Computed values

At the GGA-PBEsol level, hexagonal Pt6Ge2Si (space group No. 189) shows a density of states N(E) averaged over approximately E_F ± 0.2 eV of 0.217 states/eV per atom, a Voigt–Reuss–Hill shear modulus of 46.00 GPa, a Young's modulus (Voigt–Reuss–Hill average) of 128.9 GPa, a C11 of 275.4 GPa, a C12 of 214.0 GPa and a C13 of 192.0 GPa.
At the WC level, trigonal HgCd2Mg3S6 (space group No. 156) shows a theoretical electronic band gap of 1.0 eV.
At the AM05 level, zinc-blende SiGe (space group F-43m) (+2% biaxial strain in the (110) plane) shows a volume of 22 A^3/atom.
At the RS-DDH level, tetragonal AlAgSe2 (space group No. 115) shows a theoretical electronic band gap of 1.8 eV. In experiments on AlAgSe2 (I-42d), the band gap is 2.7 eV (powder, diffuse reflectance).
At the r²SCAN level, triclinic Ga2HgSeTe3 (space group No. 1) shows a hole eff. mass (directional harmonic avg.) of 0.253 m0.
At the AM05 level, tetragonal Mo5Ta3 (space group No. 123) shows a density of states N(E) averaged over approximately E_F ± 0.2 eV of 0.473 states/eV per atom.
At the HSE level, cubic SnCoLa3 (space group No. 221) (ε_biax = +0.8% in the (111) plane) shows a wavenumber of the lowest-lying optical phonon at the Brillouin zone centre (negative if imaginary) of 67.04 cm-1.
According to r²SCAN, cubic LiCsSO4 (space group No. 216) has a heat of formation of -2.1 eV atom⁻¹.
At the PET-OMAD-S (machine-learned potential) level, tetragonal ordered CuIn0.5Ga0.5S2 (space group No. 82) (uniaxial [110] strain of -1.5%) shows a volume of 19 A^3/atom.
According to GGA-PBEsol, CaAu5 (space group F-43m) has an intrinsic resistivity at 300 K of 25 μΩ-cm.
According to r²SCAN, orthorhombic AlBN2 (space group No. 26) (pressurized to 6 GPa) has a lattice parameter along the a axis of 2.802 Å, a unit cell dimension b of 4.973 Å, a length of lattice vector c of 4.523 Å, a mass density of 3.468 g cm⁻³, a mean nearest-neighbour distance of 1.648 Å and a shortest Al–neighbor distance in the first coordination shell of 1.823 Å.
According to GGA-PBEsol, La2YTl3Se6 (space group C2/m) has a conduction-band effective mass of 0.70 m0.
According to r2SCAN+rVV10, hexagonal Cr3N (space group No. 182) (-4.5% (0001) biaxial strain, out-of-plane dimension fixed) has a density of states N(E) averaged over approximately E_F ± 0.2 eV of 0.775 states/eV per atom, an energy relative to the unstrained structure of 99.23 meV/atom and a mean in-plane stress (negative in compression) of -39.89 GPa.
According to r²SCAN, tetragonal Cs2SF4Cl2 (space group No. 87) has a theoretical direct band gap of 2.358 eV.
At the HSE level, monoclinic Zn2Ca3P4 (space group No. 12) shows a heat of formation of -0.9 eV atom⁻¹.
At the PET-OMat-S (machine-learned potential) level, trigonal ordered Ga0.75Al0.25P0.5Sb0.5 (space group No. 156) (uniaxial [11-20] strain of -1%) shows a volume of 25 A^3/atom.
According to MACE-MPA-0+D3(BJ) (machine-learned potential), rhombohedral ordered ZnS0.2Se0.8 (space group No. 160) (ε_biax = -2.4% in the (11-20) plane) has a volume of 22 A^3/atom.
According to r2SCAN+rVV10, tetragonal In2NiCo (space group No. 123) has a volume of 15 A^3/atom.
At the GGA-PBEsol level, BaCN2 (space group R-3m) (+1% biaxial strain in the (0001) plane) shows an energy relative to the unstrained structure of 0.759 meV/atom and a mean in-plane stress (negative in compression) of 0.721 GPa.
According to N12, LiZnAs (space group P4/nmm) has a Debye characteristic temperature from elastic data of 306.8 K.
According to GGA-PBEsol, tetragonal Al2Ru3Mo (space group No. 123) (remark: without LO-TO splitting) has a highest phonon wavenumber at q = 0 (without LO–TO splitting) of 350 cm-1.
According to GGA-PBEsol, monoclinic Pd2ScMg2 (space group No. 12) (remark: without LO-TO splitting) has a highest phonon wavenumber at q = 0 (without LO–TO splitting) of 280 cm-1.
According to SOGGA, tetragonal V4NbZr3Ge4 (space group No. 107) has a heat of formation of -0.7 eV atom⁻¹.
According to GGA-PBEsol, tetragonal CdCaK2Sb2 (space group No. 115) has a heat of formation of -0.6 eV atom⁻¹.